Calculated properties

Q: What does r2SCAN give for ordered AlP0.4As0.6 [R3m, rhombohedral] (under biaxial strain of +1% in the (0001) plane)?
A: The computed band gap is 1.8 eV.

Task: estimate the PBEsol result for ordered In0.5Ga0.5Te [I4/mcm, tetragonal] (under biaxial strain of +3.6% in the (001) plane).
Answer: lattice constant a 8.563 Å, lattice constant c 6.558 Å, density 6.074 g/cm³, mean distance to the nearest neighbour 2.814 Å, shortest distance from Te to its first shell of neighbours 2.659 Å and longest distance from Te to its first shell of neighbours 2.659 Å

Q: What does LDA give for In2AsSb [P-4m2]?
A: The bulk modulus is 52 GPa.

Task: estimate the LDA result for Sr2MnCoO6 [P4/mmm, tetragonal].
Answer: energy of formation -2.4 eV/atom

Task: estimate the LDA result for ZrRu2Nb2N5 [Imm2, orthorhombic].
Answer: density of states within about 0.2 eV of the Fermi level 0.522 states/eV per atom

Task: estimate the r2SCAN+rVV10 result for an isolated sheet of niobium ditelluride.
Answer: density of states within about 0.2 eV of the Fermi level 0.978 states/eV per atom and mean in-plane Young's modulus of the sheet 64.39 N/m

Task: estimate the optB86b-vdW result for GePbCSn [Pmm2].
Answer: density of states within about 0.2 eV of the Fermi level 0.373 states/eV per atom and mean Fermi velocity 6.102 10⁵ m/s

Q: What does SevenNet-0 (machine-learned potential) give for RuSbBr6 [P-31m, trigonal] (remark: doubtful: it includes the strain energy of another functional's geometry)?
A: The energy of formation is -0.5 eV/atom.

Task: estimate the PET-OMat-S+D3(BJ) (machine-learned potential) result for Ga2AlN3 [P3m1, trigonal] (P3m1 site ordering, fraction of unlike pairs = 33%).
Answer: volume 11 Å³/atom

Q: What does PBEsol give for FeCoPdNi [Pmmm, orthorhombic] (under biaxial strain of +1.5% in the (100) plane)?
A: The net moment is 1.4 μB/atom.
Measurements on unstrained Fe0.25Co0.25Ni0.25Pd0.25 (alloy, Fm-3m) find a saturation moment per atom of 1.478 μB (magnetization isotherm at 50 K).

Task: estimate the PW91 result for an isolated sheet of NbWTe4 (uniaxial strain of +0.75% in the sheet plane, transverse to the shortest primitive vector).
Answer: work function 4.9 eV

Task: estimate the vdW-DF-C09 result for CdI2-type hafnium disulfide.
Answer: elastic constant C33 53.37 GPa, elastic constant C44 16.45 GPa and Poisson's ratio (Hill average) 0.209

Task: estimate the PET-OMat-S (machine-learned potential) result for ordered Cs0.5Rb0.5I4 [Pc, monoclinic].
Answer: volume 52 Å³/atom

Q: What does GW (G0W0 from LDA) give for Rb2PdC2 [P-3m1]?
A: The computed smallest direct gap is 2.155 eV.
Experiment gives it a smallest direct gap of 2.77 eV (powder, diffuse reflectance).

Q: What does PBEsol give for Mn3IrN [Pm-3m, cubic] (under biaxial strain of +0.5% in the (001) plane) (remark: doubtful)?
A: The density of states within about 0.2 eV of the Fermi level is 1.275 states/eV per atom, the energy relative to the unstrained cell is 1.041 meV/atom and the mean in-plane stress, positive in tension is 3.502 GPa.

Task: estimate the CHGNet 0.3.0 (machine-learned potential) result for CuLaScO4 [I4mm].
Answer: lowest optical phonon at the zone centre (negative if imaginary) -211.1 cm⁻¹

Q: What does r2SCAN+D3(BJ) give for ordered InSe0.75S0.25 [Cm, monoclinic]?
A: The mean electron mass is 0.13 m_e.

Q: What does LDA give for rock-salt sodium iodide (under biaxial strain of +0.8% in the (110) plane)?
A: The energy relative to the unstrained cell is 0.477 meV/atom and the mean in-plane stress, positive in tension is 0.299 GPa.

Task: estimate the LDA result for HfNbCN [R3m, rhombohedral].
Answer: volume 11 Å³/atom

Task: estimate the TASK result for CuAlCr4S8 [F-43m, cubic] (at 3 GPa).
Answer: largest spin moment on one atom 3.040 μB
Experimentally, CuAlCr4S8 (F-43m) at ambient pressure has an ordered moment of 2.2 μB (for Cr, 2 K, powder neutron diffraction).

Q: What does PW91 give for Pb6S5Se [C2/m] (at 2 GPa) (remark: doubtful: the gap is so narrow that the bands may be crossed or inverted)?
A: The computed smallest direct gap is 0.133 eV.

Task: estimate the RPBE result for CsCl-type CaTl [Pm-3m, cubic].
Answer: volume 31 Å³/atom
When CaTl (Pm-3m) is measured, the volume is 28.47 Å³/atom (diffraction).

Q: What does LDA give for ordered Hf0.25Zr0.75Se2 [P-43m, cubic] (at 2 GPa)?
A: The volume is 22 Å³/atom.

Q: What does PET-MAD-S 1.6+D3(BJ) (machine-learned potential) give for Ru4GeSi3 [R3]?
A: The energy of formation is -0.6 eV/atom.